DFT results

wurtzite InN(11-20) surface, 9.0 Å film by PBE+D3 → theoretical band gap 0.40 eV [experimental value: bulk InN (P63mc): band gap 0.7 eV (300 K, direct)]
Cd₄TeSSe₂ (space group Pm) by PBE0@PBE → theoretical band gap 1.79 eV
ScAlN2 (space group R-3m) by HSE → theoretical band gap 1.88 eV
Bi₄Sb₂S₉, 2D sheet by HSEsol → theoretical band gap 1.22 eV
zinc-blende CuCl by HSE03 → theoretical band gap 2.08 eV [experimental value: band gap 3.4 eV (sphalerite, 4.2 K, direct)]
CdCl₂ (space group R-3m) by GGA-PBE → theoretical band gap 3.42 eV [experimental value: band gap 6.4 eV (single crystal, near-normal-incidence reflectance)]
Ag₂Co₅ (space group C2/m) by GGA-PBE → theoretical band gap 0.00 eV
CdPt₂Sr₂ (space group Immm) by GGA-PBE → theoretical band gap 0.00 eV
HfTaNbC3 (space group Imm2) by r2SCAN+D3(BJ) → theoretical band gap 0.00 eV
wurtzite BP (space group P63mc), (11-20) surface, 9.5 Å film by PBE+D3(BJ) → theoretical band gap 1.18 eV [experimental value: bulk BP (F-43m): band gap 2.02 eV]
bcc In(001) surface, 7.6 Å film by r²SCAN → theoretical band gap 0.00 eV [experimental value: bulk In (I4/mmm): band gap 0 eV (a metal, no gap)]
diamond-cubic Ge(001) surface, 8.5 Å film, hydrogen-capped by LDA → theoretical band gap 1.38 eV
PtPdSe₂S₂ (space group P-1), 2D sheet, 2 layers by rev-vdW-DF2 → theoretical band gap 0.96 eV
AlGaInP₃(010) surface (space group Imm2), 5.9 Å film by GGA-PBEsol → theoretical band gap 0.34 eV
ZrTiCN(110) surface (space group P4/mmm), 11.2 Å film by r²SCAN → theoretical band gap 0.00 eV
Cd3Br4Cl2 (space group P-1), sheet, 1 layer by r2SCAN+D4 → theoretical band gap 4.12 eV
ordered Sn₀.₂₅Si₀.₇₅O₂ (space group C2) by HSE06@PBE → theoretical band gap 5.43 eV
SiO₂ (space group Pna2₁) by GGA-PBE → theoretical band gap 5.58 eV [experimental value: SiO2 (phase not stated): band gap 9.0 eV (300 K)]
ZnSnN2 (space group P-6m2), (11-20) surface, 3.6 Å film by GGA-PBEsol → theoretical band gap 0.00 eV
CdAs₂ (space group I4₁22) by HSE06@PBE → theoretical band gap 0.88 eV [experimental value: band gap 1.0 eV (298 K)]
ZnCd₂MgTeSe₃ (space group P1) by PBE0@PBE → theoretical band gap 2.65 eV
SnTiS₄, slab model of the (110) surface, about 8 Å thick (on the ordered crystal's own axes), with Se for the outermost S by LDA → theoretical band gap 0.51 eV
Cd2SnO4, (010) film, about 10 Å thick, with Ge for the outermost Cd by GGA-PBEsol → theoretical band gap 1.52 eV
AlBAs₂ (space group R3m) by PBE0@PBE → theoretical band gap 1.72 eV